rhombohedral PbBeAs₂ (R3m, #160) by DFT (LDA) => ΔH_f 0.11 eV atom⁻¹
orthorhombic ordered CuGa₀.₅Al₀.₅O₂ (Pnnm, #58), -4.5% biaxial strain in the (001) plane, other dimensions held by DFT-PBEsol => calculated band gap E_g 2.09 eV; vs lab value: unstrained CuGa0.5Al0.5O2 (alloy, R-3m): band gap = 2.84 eV (optical absorption)
orthorhombic IrCaO₃ (Cmcm, #63) by DFT-PBE => atomic volume 11.6 Å³/atom; vs lab value: volume = 11.31 Å³/atom (205 K, diffraction)
In5GaN6 (Cm) by PET-MAD-S 1.6 (machine-learned potential) => atomic volume 14.8 Å³/atom